{"formula": "Ni3Si2", "sg": "Pmmn", "experiment": "Ni3Si2 (Cmc21): formation enthalpy -228 kJ/mol, or -0.472 eV/atom (thermochemical value of Oelsen and Samson-Himmelstjerna)", "xc": "r²SCAN", "energy of formation [eV/atom]": -0.44}
{"formula": "Cu4MgNb2Te8", "sg": "C222", "xc": "r²SCAN", "energy of formation [eV/atom]": -0.41}
{"formula": "KNa3Li2AlAs3", "sg": "P-1", "xc": "r²SCAN", "energy of formation [eV/atom]": -0.68}
{"formula": "Rh2Zn", "sg": "Immm", "xc": "r²SCAN", "energy of formation [eV/atom]": -0.18}
{"formula": "Sc17Ti18N36", "sg": "I-4m2", "xc": "r²SCAN", "energy of formation [eV/atom]": -2.00}
{"formula": "Mg2Cu2SnGe", "sg": "P-4m2", "xc": "r²SCAN", "energy of formation [eV/atom]": -0.15}
{"formula": "KLuMg6Se2S6", "sg": "P-3m1", "xc": "r²SCAN", "energy of formation [eV/atom]": -1.71}
{"formula": "BiNiO3", "sg": "Pnma", "xc": "r2SCAN+U", "energy of formation [eV/atom]": -1.22}
{"formula": "Tb3O4F", "sg": "R-3m", "xc": "r²SCAN", "energy of formation [eV/atom]": -3.98}
{"formula": "ordered Mg0.75Hg0.25Se", "sg": "P-43m", "xc": "r2SCAN+rVV10", "energy of formation [eV/atom]": -1.14}
{"formula": "Sn2Ta2O7", "sg": "Fd-3m", "xc": "r²SCAN", "energy of formation [eV/atom]": -2.36}
{"formula": "Na3SrFe2(PO4)3", "sg": "R-3c", "xc": "r2SCAN+U", "energy of formation [eV/atom]": -2.47}